First-principles data

(110) Heusler GaFeCo₂ surface by learned potential, on a structure that it relaxed and DFT didn't → adsorption energy of atomic hydrogen with the structure optimized and evaluated by a machine-learning potential -0.74 eV, CH₃ adsorption energy from relaxation with a machine-learned potential 0.20 eV, MLP-predicted E_ad of H minus that of CH₃ on the MLP-relaxed structure -0.95 eV
SnHf₂C MAX phase in P6₃/mmc, hexagonal by r²SCAN → V/N 17 Å³ per atom
BeOs₂ in I4/mcm, tetragonal by PBE → enthalpy of formation 0.0 eV per atom
NbRuAs in Pnma by PBEsol → total magnetic moment per atom 0.0 μB per atom
PtCaSi₃ in I4mm, tetragonal by r²SCAN → V/N 18 Å³ per atom
(001) Rh₂CsP₂ surface in I4/mmm, tetragonal, another cut by PBE → surface energy per unit area 0.5 J m-2
Th₇As₄O₈ in P2/m, monoclinic by r²SCAN → V/N 20 Å³ per atom
NbCoBa₂O₆ in I4/mmm, tetragonal by r²SCAN → largest local moment 2.89 μ_B, J_s 0.00 T, energy by which FM order is favored over the best competing order -32 meV per magnetic atom
RhAu₃Cl₆ in R-3, rhombohedral by r²SCAN → total magnetic moment per atom 0.0 μB per atom
RhSn in Pm-3m by r2SCAN+rVV10 → V/N 17 Å³ per atom [experiment: RhSn (P213): volume = 16.92 Å³/atom (diffraction)]
4H-SiC crystal grown at 2000 °C (anion share 0.8) with Al incorporated at 10^20.25 cm⁻³ by VASP (PBEsol with hybrid band edges) → log₁₀ of the valence-band hole concentration in cm⁻³ 17.70, log10 of the number of compensating elementary charges per cm³ 18.35, supersaturation expressed as a chemical potential difference 0.128 eV
HfSi₂PoO₈ in I-4m2, tetragonal by r²SCAN → enthalpy of formation -2.7 eV per atom
InPt₂Y₂Lu₃ in I4cm, tetragonal by r²SCAN → ρ 10.08 g/cm3, ΔE vs. competing phases 39 meV/atom, energy of cohesion 5.29 eV per atom, N(E_F) 1.00 per eV per atom
(131) NiYGe₂ surface in Cmcm, orthorhombic by learned potential, on a structure that it relaxed and DFT didn't → adsorption energy of atomic hydrogen with the structure optimized and evaluated by a machine-learning potential -0.06 eV, adsorption energy of atomic carbon with the structure optimized and evaluated by a machine-learning potential 3.11 eV, CH₃ adsorption energy from relaxation with a machine-learned potential 0.63 eV
WTi₂B₆ in R3m, rhombohedral by r²SCAN → V/N 9 Å³ per atom
WTi₂C₃ in C2/m, monoclinic by r²SCAN → ρ 8.62 g/cm3, energy of cohesion 7.40 eV per atom, N(E_F) 0.30 per eV per atom
ZnTlCl₃ in P2₁2₁2₁, orthorhombic by HSE06 → calculated bandgap 5.4 eV
NaHoCl4 in P2/c by r2SCAN+rVV10 → V/N 26 Å³ per atom
PbAgLa in P-62m, hexagonal by r²SCAN → ρ 9.10 g/cm3, ΔE vs. competing phases 49 meV/atom, energy of cohesion 3.78 eV per atom, N(E_F) 0.10 per eV per atom
half-Heusler PdMgSb in F-43m, cubic by r²SCAN → V/N 21 Å³ per atom
(011) CaPbO₄H₄ surface in P2/m, monoclinic by r2SCAN+rVV10 → surface energy per unit area 0.2 J m-2
Be-doped (10^19.88 cm⁻³) GaAs alloyed with 50% GaP and grown at 1000 °C with an anion share of 0.67 by HSE (33% exact exchange) defect energies in mass action → log₁₀ of the valence-band hole concentration in cm⁻³ 19.85, log10 of the number of compensating elementary charges per cm³ 18.36, log10 of the solid solubility limit in atoms/cm³ 19.59, supersaturation expressed as a chemical potential difference 0.143 eV
La2CeO5 in R-3m by HSE06 → electronic band gap at the HSE06 level 3.57 eV
RaBeSe2 in P21/c by r2SCAN+rVV10 → total magnetic moment per atom 0.0 μB per atom
cuprite Cu₂O by r2SCAN+rVV10 → ρ 6.28 g/cm3, ΔE vs. competing phases 39 meV/atom, energy of cohesion 4.19 eV per atom [experiment: density = 6 g/cm³ (cubic), cohesive energy = 1094.4 kJ/mol, or 3.7809 eV per atom (298.15 K, atomisation enthalpy at 298 K)]
ZnNiP in Pnma, orthorhombic by r²SCAN → total magnetic moment per atom 0.0 μB per atom
Lu4C2PI in P-6m2 by r2SCAN+rVV10 → total magnetic moment per atom 0.0 μB per atom
Pt₂Rh₄P in P4/mmm, tetragonal by r²SCAN → V/N 14 Å³ per atom
Mo₆TlS₈ in R-3, rhombohedral by r²SCAN → enthalpy of formation -0.8 eV per atom
SiO2: α-quartz with 1 Al, 1 N and 1 H added, and 2 O and 1 Si removed, in charge state +2, structure 2e6541 by r²SCAN → energy relative to the initial configuration -1.72 eV
(110) Au₂ScLi surface in Fm-3m, cubic by r2SCAN+rVV10 → work function 3.7 eV
(211) δ-InNi surface in Pm-3m, cubic, no spin by r2SCAN+rVV10 → work function 4.5 eV